PET-OMAD-S (machine-learned potential) gives Mg7In (Fm-3m, cubic) a V/N of 22.4 Å³ per atom.

r2SCAN meta-GGA gives Ga5N3As2 (R3m, rhombohedral) (under biaxial strain of +1% in the (10-10) plane) a lowest q = 0 optical phonon frequency ν_opt (minus sign if imaginary) of 51.17 1/cm.

r2SCAN meta-GGA gives HfNb5C3N3 (P3m1) a V/N of 11.1 Å³ per atom.

PET-OMAD-S (machine-learned potential) gives Cd2PbS2Se (P1, triclinic) a lowest q = 0 optical phonon frequency ν_opt (minus sign if imaginary) of 30.10 1/cm.

r2SCAN meta-GGA gives fluorite-type Al2Cu (remark: without LO-TO splitting) a top zone-centre optical mode of 288 1/cm.

DFT (PBEsol) gives Ga3B2P5 (Imm2, orthorhombic) a calculated direct band gap of 0.736 eV.

DFT (PBEsol) predicts that ordered LiBa0.5Sr0.5Sb (P-3m1, trigonal) has a lowest q = 0 optical phonon frequency ν_opt (minus sign if imaginary) of 65.83 1/cm.

DFT (PBEsol) gives YPt6B2 (P6/mmm) (on the lattice of CaPt6B2) an electrical resistivity at 300 K of 8.4 μΩ cm.

r2SCAN meta-GGA predicts that YBiO3 (R-3, rhombohedral) (remark: without LO-TO splitting) has a top zone-centre optical mode of 568 1/cm.

HSE06 hybrid DFT gives antiperovskite Mn3CuN (remark: not the ground state) a lowest q = 0 optical phonon frequency ν_opt (minus sign if imaginary) of 139.4 1/cm.

SevenNet-l3i5 (machine-learned potential) predicts that RhCo2Al4 (R-3m, rhombohedral) has a second-order elastic constant C44 of 59.56 GPa, a Poisson's ratio (Hill) of 0.304, a polycrystalline longitudinal elastic wave velocity v_l of 6.467 km s⁻¹, a polycrystalline shear wave velocity of 3.434 km s⁻¹ and a θ_D from the mean sound velocity of 476.4 K.

MACE-MPA-0 (machine-learned potential) gives NbNiCd (F-43m, cubic) a formation energy from the elements of 0.20 eV per atom.

r2SCAN meta-GGA gives Sc4SnN2S (P-6m2, hexagonal) a basal-plane resistivity due to electron-phonon scattering at room temperature of 16.95 μΩ cm, a phonon-limited electrical resistivity ρ_c at room temperature of 226.1 μΩ cm, an electron-phonon coupling constant λ of 0.271 and an electron mean free path λ (300 K) of 7.883 nm.

DFT-LDA gives SrIn2 (P4/nmm, tetragonal) an average DOS within approximately ±0.2 eV of the Fermi level of 0.320 states/eV per atom.

AM05 gives ordered In0.4Al0.6As0.6P0.4 (R3m, rhombohedral) (at a pressure of 4.5 GPa) a V/N of 22.9 Å³ per atom.

HSE06 hybrid DFT gives RaAlInTe4 (I222) (-1.2% uniaxial strain along [100]) a calculated direct band gap of 2.244 eV, an E_strain of 0.778 meV/atom and a uniaxial stress (tension positive) of -0.546 GPa.

r2SCAN meta-GGA predicts that HfCu3S4 (I-42m, tetragonal) has a V/N of 19.3 Å³ per atom.

r2SCAN meta-GGA predicts that CaAgI5Br (P1, triclinic) (fixed SrAgI5Br cell) (remark: doubtful: it relaxed to a cell whose proportions differ from the given one's by over 8%) has a lowest q = 0 optical phonon frequency ν_opt (minus sign if imaginary) of 24.49 1/cm.

HISS predicts that CdPtIn (F-43m, cubic) has a V/N of 21.7 Å³ per atom.

HSE06 hybrid DFT predicts that ScGe2SbSe4S (Cm, monoclinic) has a formation energy from the elements of -0.67 eV per atom.

optB88-vdW predicts that Rb2AgAuTe2 (P-6m2) (on the lattice of K2AgAuTe2) (remark: without LO-TO splitting) has a top zone-centre optical mode of 147 1/cm.

GLLB-SC gives ZrSn2S5Se (P3m1, trigonal) a hole effective mass (harmonic mean over directions) of 0.613 m_e.

PET-OMAD-S (machine-learned potential) predicts that ZnBAlS4 (I-4, tetragonal) has a V/N of 18.4 Å³ per atom.

OFR2 gives infinite-layer CaFeO2 (P4/mmm, tetragonal) a V/N of 11.4 Å³ per atom. In experiments on it, the volume is 12.69 Å³/atom (diffraction).

r2SCAN+rVV10 gives AcLuTe3 (Cmcm, orthorhombic) a formation energy from the elements of -1.76 eV per atom.

PBEsol+D3(BJ) gives ordered In0.25Ga0.5Al0.25Sb0.5As0.5 (Amm2, orthorhombic) an E_mix (ref. InGa2AlSb4 and InGa2AlAs4, both Amm2) of 26.57 meV/atom.

r2SCAN meta-GGA predicts that CoNiP (P4/nmm, tetragonal) has a V/N of 10.9 Å³ per atom.

HSE06 hybrid DFT gives Zn3In2Te2 (R-3m) (on the lattice of Ni3In2Te2) (remark: doubtful) an average DOS within approximately ±0.2 eV of the Fermi level of 0.258 states/eV per atom.

optB86b-vdW gives CsRb3AuBr3 (Amm2, orthorhombic) (remark: doubtful: it includes the strain energy of another functional's geometry) an E_mix (ref. Cs4AuBr3 and Rb4AuBr3, both Cmmm) of 3.112 meV/atom.

DFT (PBEsol) gives CsAg2RhCl6 (R-3, rhombohedral) a formation energy from the elements of -0.89 eV per atom.

optB88-vdW predicts that In2Al5As4Sb3 (R3m, rhombohedral) (remark: doubtful: it includes the strain energy of another functional's geometry) has a formation energy from the elements of -0.31 eV per atom.

DFT (PBEsol) gives ordered InTe0.5S0.5 (Pmn21, orthorhombic) (under uniaxial strain of -1.2% in the [001] direction) a lowest q = 0 optical phonon frequency ν_opt (minus sign if imaginary) of 30.70 1/cm, a lattice thermal conductivity (κ_xx + κ_yy + κ_zz)/3 at room temperature of 2.076 W/(m·K) and an isotopically pure lattice thermal conductivity κ_pure at room temperature, averaged over x, y and z of 2.086 W/(m·K).